formula  space group  case  method  result  experiment
tetragonal Co2NiSi6  I4/mmm, No. 139  -  PBE  electronic density of states near the Fermi level (within about 0.2 eV) 0.256 states/eV per atom  -
rhombohedral B4MnTa  R3m, No. 160  +2% biaxial strain in the (0001) plane  r2SCAN  electronic density of states near the Fermi level (within about 0.2 eV) 0.243 states/eV per atom; spin polarization around the Fermi energy 44.93 %; highest spin magnetic moment among all atomic sites 2.292 Bohr magnetons  -
orthorhombic CSiZr2  Pmmn, No. 59  at 1.5 GPa  vdW-DF-cx  electronic density of states near the Fermi level (within about 0.2 eV) 0.263 states/eV per atom  -
orthorhombic GeSiTiZr  Pmmm, No. 47  +1% uniaxial strain along [001]  r2SCAN  electronic density of states near the Fermi level (within about 0.2 eV) 0.438 states/eV per atom; ⟨v_F⟩ 3.917 10⁵ m/s  -
Cr2N  P-31m  on the lattice of Ta2N  LDA  electronic density of states near the Fermi level (within about 0.2 eV) 1.355 states/eV per atom; spin polarization around the Fermi energy 19.63 %; highest spin magnetic moment among all atomic sites 0.364 Bohr magnetons  -
tetragonal Cu2OSe  P-4m2, No. 115  +2.25% shear strain between [100] and [001]  PBE  electronic density of states near the Fermi level (within about 0.2 eV) 0.442 states/eV per atom; ⟨v_F⟩ 4.617 10⁵ m/s; ΔE vs. the undeformed cell 0.056 meV atom⁻¹; shear stress 0.054 GPa  -
α′-Ag3In  Pm-3m  -  PBEsol  electronic density of states near the Fermi level (within about 0.2 eV) 0.290 states/eV per atom; ⟨v_F⟩ 12.47 10⁵ m/s  -
monoclinic Mo3TaW3  Cm, No. 8  +0.5% biaxial strain in the (001) plane  LDA  electronic density of states near the Fermi level (within about 0.2 eV) 0.458 states/eV per atom  -
cubic Co3Fe  Pm-3m, No. 221  -  PBE  electronic density of states near the Fermi level (within about 0.2 eV) 1.054 states/eV per atom; ⟨v_F⟩ 3.021 10⁵ m/s; spin polarization around the Fermi energy -54.44 %; highest spin magnetic moment among all atomic sites 2.542 Bohr magnetons  -
HfZrW2Mo2  Imm2  +2.25% biaxial strain in the (001) plane, other dimensions held  PBEsol  electronic density of states near the Fermi level (within about 0.2 eV) 0.502 states/eV per atom; ΔE vs. the undeformed cell 25.47 meV atom⁻¹; avg. in-plane stress (+ = tension) 9.855 GPa  -
B2 CuY  -  -  PBE  electronic density of states near the Fermi level (within about 0.2 eV) 0.589 states/eV per atom; ⟨v_F⟩ 5.804 10⁵ m/s; G_H 33.69 GPa; aggregate Young's modulus Y (VRH) 87.11 GPa; C11 110.4 GPa; C12 49.90 GPa  C11 = 113.4 GPa (300 K, experiment quoted from Morris et al. 2004), C12 = 47.7 GPa
monoclinic S4SnTi  C2/m, No. 12  on the lattice of HfSnS4  SCAN  electronic density of states near the Fermi level (within about 0.2 eV) 0.111 states/eV per atom  -